Calculated properties

In the lab, SrNiO2 (Cmcm) shows a volume of 14.34 Å³/atom (diffraction).
Q: What does r2SCAN+U give for SrNiO2 (Cmcm, #63)?
A: The volume is 13.8 Å³/atom.

Task: estimate the HSE result for Pb3Cu6ZnFe2S12 (I-4, #82).
Answer: calculated band gap 0.00 eV

Task: estimate the r2SCAN+rVV10 result for CaAs2P (P-1).
Answer: volume 22.0 Å³/atom

Task: estimate the r²SCAN result for Sc3InS6 (I41/amd, #141).
Answer: volume 23.0 Å³/atom